Simulation summary

In experiments on Al0.25Ga0.75N (alloy), the optical gap is 4.2 eV (film, nanostructure, 10 K, approximate absorption edge, waveguide layer in GaN quantum dot heterostructure, photoluminescence excitation). DFT-LDA gives AlGa3N4 (space group I-42m) a calculated electronic band gap of 2.39 eV.

HSE06 hybrid DFT gives BaPbF4 (space group P4/mmm) a calculated electronic band gap of 5.33 eV.

HSE12s gives BaTeSeS (space group Pmm2) a calculated electronic band gap of 0.00 eV.

HSE06 hybrid DFT gives Ba2AgAs (space group Fm-3m) a calculated electronic band gap of 0.51 eV.

r²SCAN0 predicts that Cd4ZnSeTe4 (space group I-4m2) (-2.25% biaxial strain in the (001) plane, other dimensions held) has a calculated electronic band gap of 2.49 eV.

r²SCAN+SOC gives In4N3Sb (space group Pmm2) a calculated electronic band gap of 0.00 eV.

LAK predicts that LaSc2Ga2 (space group I4/mmm) has a calculated electronic band gap of 0.00 eV.

HISS gives Al2In2N2PAs (space group Pmm2) a calculated electronic band gap of 0.00 eV.

r²SCANh+SOC predicts that Sr2LuBiO6 (space group Fm-3m) has a calculated electronic band gap of 3.54 eV.

PBE0 gives MgAl2Se4 (space group I422) a calculated electronic band gap of 1.91 eV.

HSE06+D3(BJ) predicts that HfTi4S3Se7 (space group P3m1) (using the HfSn4S3Se7 cell parameters) has a calculated electronic band gap of 0.78 eV.

r2SCAN meta-GGA predicts that Sr2CdO3 (space group Immm) (using the Ca2CdO3 cell parameters) has a calculated electronic band gap of 3.07 eV.

HSE06 hybrid DFT gives InAl3N2As2 (space group P3m1) (at 5 GPa) a calculated electronic band gap of 0.00 eV.

HSE06 hybrid DFT gives Rb2InGaS4 (space group P2/m) a calculated electronic band gap of 2.43 eV.

LC-ωPBE predicts that AgHg2BSe4 (space group I-4) ((001) biaxial strain, ε_∥ = +1.6%, ε_⊥ = 0) has a calculated electronic band gap of 4.91 eV.

revTPSS predicts that BaScSn (space group P4/nmm) has a calculated electronic band gap of 0.00 eV.

BEEF-vdW predicts that Ga3AlP4 (space group P-4m2) (-1.5% (001) biaxial strain) has a calculated electronic band gap of 1.68 eV.

GLLB-SC predicts that Ag2In2SeS3 (space group C2) has a calculated electronic band gap of 1.30 eV.

HISS gives Ga2GeO5 (space group Cmcm) a calculated electronic band gap of 5.90 eV.

GW (G0W0@HSE06) predicts that InSb3STe5 (space group Cm) has a calculated electronic band gap of 0.63 eV.

Measurements on Ga2PAs (alloy, F-43m) find a band gap of 2.0 eV (300 K). DFT (PBEsol) gives Ga2PAs (space group Pmc21) a calculated electronic band gap of 0.91 eV.

DFT (PBEsol) gives RbAg3Se2 (space group P-3m1) a calculated electronic band gap of 1.51 eV.

HISS gives ScCu2Si2 (space group I4/mmm) a calculated electronic band gap of 0.00 eV.

r²SCAN+rVV10 gives CaMgAsI (space group R-3m) (using the CaMgSbI cell parameters) a calculated electronic band gap of 2.13 eV.